Computed values

rock-salt AgCl (Fm-3m), Pt substituting for Ag, 1 in 16 by DFT-PBEsol => net μ_spin per cell 0.926 Bohr magnetons, maximum site-projected spin moment 0.515 Bohr magnetons
BaSn₂O₃ (C2/c) by DFT-PBEsol => formation energy -1.87 eV atom⁻¹
BaSrCrNbO₆ (F4̄3m) by r²SCAN-L (remark: not the ground state) => CBM effective mass 0.62 m_e
NaLiSeO₄ (I4̄) by DFT-r2SCAN => calculated largest eigenvalue gap in the neighborhood of the Fermi level 4.804 eV, calculated energy separation between the highest filled and lowest empty states 4.804 eV
Ca2ZnN2 (I4/mmm) by DFT-PBEsol => calculated VBM–CBM gap 0.66 eV [experiment: band gap = 1.6 eV (crystalline Ca2ZnN2, powder)]
Tc₂P₃, (100)-oriented film, about 10 Å thick, with antimony in place of the outermost phosphorus by DFT-HSE06 => calculated VBM–CBM gap 0.00 eV
V₈Cr (I4/mmm), (100) surface plane, 13.3 Å thick film by DFT-r2SCAN => WF 3.78 eV
CuI, neutral copper monovacancy (V_Cu) in a sheet, I-rich case, periodic cell with 36 atoms by PET-OMat-S (machine-learned potential) => ΔEf -0.83 eV
Cs₃KS₂ (P4̄m2), neutral potassium monovacancy (V_K), 24-atom simulation cell, with respect to the elemental phases by PET-OMat-S (machine-learned potential) => ΔEf 1.66 eV
SiSn (F-43m) by mTASK => calculated largest eigenvalue gap in the neighborhood of the Fermi level 1.308 eV, calculated energy separation between the highest filled and lowest empty states 1.308 eV
TiCo2Al (Imm2), (100) surface, 6.2 Å film by DFT-r2SCAN => density of electronic states g(E) within roughly 0.2 eV on either side of the Fermi level 0.638 states/eV per atom, spin polarization ratio near the Fermi energy -36.25 %, maximum site-projected spin moment 1.402 Bohr magnetons
orthorhombic CuGeO₃ (Pmma), germanium-site silver (Ag_Ge), 1 of 8 replaced by PBEsol+DMFT (remark: not the ground state) => largest paramagnetic-state d-shell local moment at long times 0.957 Bohr magnetons, maximum equal-time d-shell moment 0.987 Bohr magnetons
Hf₃ZrC₂N₂ (R3m), (112̄0) surface plane, 8.1 Å thick film by vdW-DF-cx (remark: doubtful: it includes the strain energy of another functional's geometry) => surface energy 3.63 J/m^2
Rb₂CoNi₂S₄ (Fmmm), neutral native sulfur interstitial (Sᵢ), 36-atom simulation cell, with respect to the elemental phases by DFT-HSE06 => ΔEf 0.72 eV
TiTa₂NbMo₄ (R3̄m) by DFT-PBEsol => density of electronic states g(E) within roughly 0.4 eV on either side of the Fermi level 0.961 states/eV per atom
Sr2BiSbO4BrCl (Pm) by DFT-r2SCAN => CBM effective mass 0.91 m_e
InGa3Al2N6 (P31m), C substituting for N (next to 1 Al and 3 Ga), 1 in 18 by r²SCAN+D4 (remark: doubtful: it includes the strain energy of another functional's geometry) => substitution energy 4.22 eV
Y2Pt2In3 (C2/m) by r²SCAN+SOC => formation energy -0.91 eV atom⁻¹
Ba₃Pt₇B₂ (C2/m), neutral platinum monovacancy (V_Pt) (13-fold site), 36 atoms/cell by DFT-PBEsol => density of electronic states g(E) within roughly 0.4 eV on either side of the Fermi level 0.305 states/eV per atom
La₂Pd₂SiAs (P6̄m2), (112̄0) surface plane, 6.4 Å thick film by DFT-r2SCAN => mean NN distance 2.642 Å, film thickness t from the outermost nuclear positions 4.704 Å, minimum interatomic distance 2.355 Å
Ca4IrO6 (R-3c), F substituting for O, 1 in 24 by DFT (LDA) => net μ_spin per cell 2.998 Bohr magnetons, maximum site-projected spin moment 0.495 Bohr magnetons
RuO2 (P42/mnm), (100) surface, 6.7 Å film by DFT (LDA) => density of electronic states g(E) within roughly 0.2 eV on either side of the Fermi level 0.724 states/eV per atom
In3Ga2Sb5 (F222), As substituting for Sb (site 3 of 3), 1 in 15 by DFT-r2SCAN => substitution energy -0.28 eV
Ir₃Ni (P4/mmm), (110) surface plane, 7.6 Å thick film by WC (remark: doubtful: it includes the strain energy of another functional's geometry) => surface energy 3.17 J/m^2